Computed values

LDA run on tetragonal Bi₂GeS (space group I4̄2d, tetragonal) (remark: doubtful: it relaxed to a cell whose proportions differ from the given one's by over 8%; without LO-TO splitting) finished: ω_max(Γ) = 209 cm⁻¹
HSE06 run on cubic boron arsenide (space group F4̄3m, cubic), under biaxial strain of +2% in the (110) plane, other dimensions fixed (remark: without LO-TO splitting) finished: ω_max(Γ) = 703 cm⁻¹; vs experiment: unstrained BAs (zinc blende, F-43m): highest zone-centre phonon 698 cm⁻¹ (single crystal, 294 K, Raman spectroscopy)
PET-OMAD-S (machine-learned potential) run on In3GaAs2Sb2 (space group Pmm2) (remark: without LO-TO splitting) finished: ω_max(Γ) = 219 cm⁻¹
HSE06 run on monoclinic C₅Ta₆ (space group C2/m, monoclinic) (remark: without LO-TO splitting) finished: ω_max(Γ) = 744 cm⁻¹